Simulation summary

InFBrI in #160 was studied in rVV10 (remark: doubtful), where its hole mass (harmonic mean over directions) equals 0.712 m_e.

Ca₂GeTe₃ in #164 was studied in r²SCAN, where its formation energy equals -1.23 eV per atom.

VLaO₄ in #15 (same cell size and shape as LaNbO₄) was studied in GGA-PBEsol, where its calculated band gap equals 2.98 eV. Measurements on VLaO4 (P21/c) find an optical gap of 3.4 eV (roughly, from a Tauc plot that assumes an indirect gap, at room temperature, by diffuse reflectance, on a polycrystal).

Within GGA-PBEsol, TiZnO₃ in #62 (remark: without LO-TO splitting) is found to have a highest zone-center phonon frequency of 755 cm⁻¹.

Within LDA, OsMn₅ in #65 (remark: doubtful: the run may have ended in a false, metastable or unconverged electronic or spin state) is found to have a density of states within about 0.2 eV of the Fermi level of 1.569 states/eV per atom and a largest spin moment on one atom of 0.011 μB.

Within PET-MAD-S 1.6+D3(BJ) (machine-learned potential), AlZn₃ScO₆ in #160 is found to have an elastic constant C44 of 45.07 GPa, a Poisson's ratio (Hill average) of 0.349, a longitudinal speed of sound in a polycrystal of 7.105 km/s, a transverse speed of sound in a polycrystal of 3.424 km/s and an elastic Debye temperature of 514.3 K.

H₂As₂ZrO₆ in #164 (same cell size and shape as H₂P₂ZrO₆) was studied in HSE06+D3 (remark: doubtful: two programs disagree under rVV10), where its calculated band gap equals 6.43 eV.

Within LDA, CdZn₂Mg₂O₅ in #8 is found to have a volume of 12.3 Å³ per atom.

Within r²SCAN+D3(BJ), IrLaH₆ in #166 ((112̄0) plane strained biaxially by -2.4%) is found to have a lowest optical phonon at the zone centre (negative if imaginary) of 82.69 cm⁻¹, a mean electronic relative permittivity of 6.414 and a long-wavelength refractive index (mean over directions) of 2.533.

Within r²SCAN, GaBP₂ in #115 (uniaxially strained by -1.6% along [100]) is found to have an energy relative to the unstrained cell of 2.936 meV/atom and a uniaxial stress, positive in tension of -3.754 GPa.

MgPtO3 in Cmcm was studied in LDA (remark: doubtful), where its hole mass (harmonic mean over directions) equals 1.735 m_e.

ScAlCl6 in C2 (on the lattice of YAlCl6) was studied in HSE06+D3 (remark: without LO-TO splitting), where its highest zone-center phonon frequency equals 379 cm⁻¹.

Within optB86b-vdW, VNi₂AgS₄ in #111 (uniaxially strained by -1.2% along [110]) is found to have a net magnetic moment of 0.21 μB per atom.

NbZrSi₂As₂ in #99 was studied in rev-vdW-DF2, where its calculated band gap equals 0.00 eV.

Within PET-OMAD-S (machine-learned potential), Sc4SiSe3 in I4/mmm (+2% uniaxial strain along [100]) (remark: without LO-TO splitting) is found to have a highest zone-center phonon frequency of 366 cm⁻¹.

Zr₂Hf in #191 ((0001) plane strained biaxially by -1%) was studied in r²SCAN+SOC, where its density of states within about 0.2 eV of the Fermi level equals 0.685 states/eV per atom, its mean Fermi velocity equals 3.922 10⁵ m/s, its energy relative to the unstrained cell equals 3.477 meV/atom and its mean in-plane stress, positive in tension equals -2.489 GPa.

AlTe in #160 (at a pressure of 3 GPa) was studied in rev-vdW-DF2, where its volume equals 28.6 Å³ per atom.

InGaSb2 in I-42d was studied in r²SCAN (remark: doubtful: the gap is so narrow that the bands may be inverted), where its hole mass (harmonic mean over directions) equals 0.036 m_e. Experiment gives Ga0.5In0.5Sb (alloy, F-43m) a hole mass of 0.23 m_e (polycrystal, 2.8e+18 carriers per cm³, 300 K, p-type, infrared reflectivity).

Within r²SCAN+D3(BJ)-ATM, SnBa₄Ge₃O₁₂ in #1 is found to have a hole mass (harmonic mean over directions) of 3.094 m_e.

ZrY₂N₃ in #164 (at a pressure of 8 GPa) was studied in r²SCAN, where its density of states within about 0.2 eV of the Fermi level equals 0.177 states/eV per atom.

Within LDA, GeSe in #156 (remark: doubtful: it relaxed to a cell whose proportions differ from the given one's by over 8%) is found to have a volume of 23.3 Å³ per atom. In experiments on GeSe (Pnma), the volume is 22.57 Å³/atom (diffraction).

Within GLLB-SC, AgAlS2 in P3m1 (-1.6% biaxial strain in the (11-20) plane) is found to have a calculated smallest direct gap of 3.444 eV. When unstrained AgAlS2 (chalcopyrite, I-42d) is measured, the band gap is 3.13 eV.

RuPtP in F-43m was studied in PET-OMAD-S (machine-learned potential), where its longitudinal speed of sound in a polycrystal equals 5.227 km/s, its transverse speed of sound in a polycrystal equals 2.462 km/s and its elastic Debye temperature equals 340.6 K.

Within LAK, Hf2Ti3Rh in R-3m is found to have a density of states within about 0.2 eV of the Fermi level of 1.314 states/eV per atom.